formula	space group	case	method	remark	result	measured
Ti2AlC MAX phase	P63/mmc	+1.5% biaxial strain in the (0001) plane	DFT (PBEsol)	-	volume per atom 13.9 Å³ per atom	-
TiIn3N4	Pm-3m	-	DFT (PBEsol)	-	mean density of states in a window of roughly ±0.4 eV centred on EF 0.313 states/eV per atom; spin polarization near EF 69.87 %; Hill-averaged shear modulus GH 92.05 GPa; Young's modulus E in the Hill approximation 238.0 GPa; ω_max(Γ) of the simulation cell 513.6 cm-1; maximum atom-resolved spin moment 0.771 μB	-
rhombohedral Sb	R-3m	under 1 GPa	DFT-LDA	doubtful	mean density of states in a window of roughly ±0.2 eV centred on EF 0.103 states/eV per atom	-
NaTl-type LiZn	Fd-3m	-	DFT (PBEsol)	-	mean density of states in a window of roughly ±0.2 eV centred on EF 0.304 states/eV per atom; average vF 10.16 10⁵ m/s; orientationally averaged unscreened plasma frequency 7.930 eV; orientation-averaged ρλ product 8.388 10⁻¹⁶ Ω m²	-
zinc-blende CdSe	-	+0.8% (111) biaxial strain	DFT (PBEsol)	-	me* 0.05 mₑ	CdSe (F-43m): electron mass = 0.119 m_e (film, doped, 10.5 nm, 4.2 K, cyclotron resonance)
Cu	-	under biaxial strain of -2.25% in the (001) plane, other dimensions fixed	DFT (PBEsol)	-	phonon contribution to the basal-plane electrical resistivity at room temperature 1.475 micro-ohm cm; phonon-induced electrical resistivity in the c direction at room temperature 1.470 micro-ohm cm; electron-phonon coupling parameter 0.108; 300 K electron mean free path 44.46 nm	unstrained Cu (Fm-3m): resistivity = 1.72 μΩ cm (OFHC copper), electron–phonon coupling constant = 0.13 (average over Fermi surface); unstrained Cu (fcc, Fm-3m): resistivity = 1.7 μΩ cm (298 K)
tetragonal ZrO2	-	+2% axial strain in the [110] direction	DFT (PBEsol)	-	unit cell dimension a 3.614 angstrom; c-axis lattice parameter 5.163 angstrom; theoretical density 6.070 g/cm^3; mean NN distance 2.083 angstrom; distance from zirconium to the closest atom in its first coordination shell 2.083 angstrom; distance from Zr to its farthest first-shell neighbor 2.083 angstrom	unstrained ZrO2 (tetragonal, P42/nmc): a = 5.11 Å (face-centred fluorite-type cell), density = 6.1 g/cm³ (high-temperature form)
TiGeSi	Fdd2	-	PW91	doubtful: it includes the strain energy of another functional's geometry	formation enthalpy -0.42 eV atom⁻¹	-